Simulation summary

Compound	Symmetry	System	experimental value	Functional	Remark	Result
PbSnO2	-	sheet, -1.5% uniaxial strain along a shortest lattice vector	-	revPBE	-	calculated smallest direct gap 2.379 eV
h-boron nitride	No. 194	-	volume = 9.04 Å³/atom (diffraction)	GFN1-xTB (tight binding)	-	volume 9.2 Å³ per atom
NbSSe	No. 164	P-3m1 order with 15% unlike pairs	-	LDA	doubtful: it includes the strain energy of another functional's geometry	formation energy -1.05 eV per atom
HfNbGeO6	No. 44	-	-	MACE-MPA-0 (machine-learned potential)	without LO-TO splitting	highest zone-center phonon frequency 626 cm⁻¹